r2SCAN predicts that Ba3Nb16O23 (space group Cmmm) has an energy of formation of -2.6 eV/atom.
r2SCAN gives CaTiOF4 (space group P21/c) an energy of formation of -3.8 eV/atom.
HSE06 predicts that Al3PS3 (space group Pmm2) has an energy of formation of -1.1 eV/atom.
r2SCAN gives Ni3GaAl3Si2 (space group I-4m2) an energy of formation of -0.5 eV/atom.
r2SCAN+rVV10 predicts that CaInI3 (space group Cmcm) has an energy of formation of -1.3 eV/atom.
r2SCAN+rVV10 gives CsRbPdC2 (space group P3m1) an energy of formation of 0.0 eV/atom.
Experiment gives AgCO2 (P21/c) a formation enthalpy of -337 kJ/mol, or -0.872 eV per atom. r2SCAN+D4 gives silver oxalate (space group C2/m) an energy of formation of -0.9 eV/atom.
Measurements on CuI (F-43m) find a formation enthalpy of -67.8 kJ/mol (298.15 K). r2SCAN predicts that copper(I) iodide (space group Fm-3m) has an energy of formation of 0.0 eV/atom.
r2SCAN+rVV10 gives YOS (space group P-3m1) an energy of formation of -2.8 eV/atom.
PBEsol gives IrCuBe2 (space group Fm-3m) an energy of formation of -0.4 eV/atom.
PBE predicts that TaPt2Cu (space group Pmmn) has an energy of formation of -0.6 eV/atom.
PBEsol predicts that PdOsSb2Se2 (space group P21) has an energy of formation of -0.3 eV/atom.
r2SCAN+rVV10 predicts that BaHg2Tl6 (space group P-31m) (no spin) has an energy of formation of -0.2 eV/atom.
r2SCAN+rVV10 gives NaBiSe2 (space group R-3m) an energy of formation of -0.9 eV/atom.
HSE06 predicts that Sr4SnS5 (space group I4/mmm) has an energy of formation of -1.9 eV/atom.
vdW-DF3-opt2 gives TiP2O6F2 (space group P-3m1) an energy of formation of -2.7 eV/atom.